SrPdCl6 (space group No. 148)
functional: LDA
computed band-gap energy: 1.22 eV

ordered Ti0.5Hf2.5Ta2 (space group No. 123)
functional: LAK
density of states N(E) averaged over approximately EF ± 0.2 eV: 1.517 states/eV per atom

GeSe (space group No. 194), at 2 GPa
functional: rMS-RPBEl
atomic volume: 22.0 Å³/atom
lab value: GeSe (Pnma) at ambient pressure: volume = 22.57 Å³/atom (diffraction)

YFeCd5 (space group No. 123), (110) in-plane biaxial strain of +1.6%
functional: MGGAC
remark: not the ground state
magnetization M: 0.00 Bohr magnetons per atom

rock-salt TiC (space group Fm-3m)
functional: MS-B86bl
density of states N(E) averaged over approximately EF ± 0.2 eV: 0.134 states/eV per atom

Sc6Ru3Ir2 (space group No. 71)
functional: r²SCAN
unit cell dimension a: 4.544 Å
cell length b: 6.329 Å
c: 13.55 Å
density ρ: 8.159 g/cm^3
mean nearest-neighbour distance: 2.739 Å

Ti6MoFe (space group No. 139), uniaxial strain ε = +0.75% along [001]
functional: LDA
computed band-gap energy: 0.00 eV

CsNaBi2Ti4O12 (space group No. 38), (001) biaxial strain, ε∥ = -1.5%, ε⊥ = 0
functional: r²SCAN
remark: doubtful
direction-averaged hole mass mh (harmonic mean): 1.468 m0